DFT results

crystal	symmetry	case	functional	atomic volume [Å³ per atom]	observed
SnSTe	P3m1, No. 156	-	r2SCAN+D3(BJ)	27	-
Hf4Ta4Se3S	I4mm	-	vdW-DF3-opt2	19	-
Cs₃In₂I₅	C2/m, No. 12	-	PET-MAD-S 1.6 (machine-learned potential)	51	-
MnSb₂	I4/mcm, No. 140	-	PET-OMat-S (machine-learned potential)	21	-
La₂O₃	R3̄c, No. 167	-	LDA	17	La2O3 (Ia-3): volume 18.62 Å³/atom (diffraction)
PtCu₃	Pm3̄m, No. 221	-1.2% biaxial strain in the (001) plane	PBEsol	12	-
Ca2RuN2	I4/mmm	-	r2SCAN	16	-
ZrTiSi	P4/nmm, No. 129	-	WC	17	-
TiMo	Cmme	-	optPBE-vdW	16	-
Rh₂Ni₂Mg₃In	Fmmm, No. 69	-	optB88-vdW	15	-
zinc-blende GaP	F-43m	-	AFQMC	20	volume 20.24 Å³/atom (diffraction)
K₅H₄F	R3̄m, No. 166	-	r2SCAN+D3(BJ)	21	-
MgLu₂RhO₆	R3̄, No. 148	-	r2SCAN	11	-
Hf₂PdPt₅	I4/mmm, No. 139	-	PBEsol	16	-
NbV2	Fd-3m	-	r2SCAN	15	-
Pb₂C	I4̄m2, No. 119	-	PBEsol	24	-
Cd₂SnPbPAs₃	P1, No. 1	-	HSEsol+SOC	27	-
RuNi₂Cu	P6̄m2, No. 187	-0.5% biaxial strain in the (11-20) plane	HSE06	12	-
Pt2CuAl3	P4/mmm	-	HSE06	14	-
In2GeTe	I-42d	-	HISS	32	-
V₃Nb₃Pt₂	R32, No. 155	-	r2SCAN	16	-
RbCN	Pmmn, No. 59	-	r2SCAN+D4	26	-
Ga₂Al₂PN₃	R3m, No. 160	-	PET-MAD-S 1.6 (machine-learned potential)	13	-
Ga6P2As3Sb	Pmm2	-	r2SCAN	23	-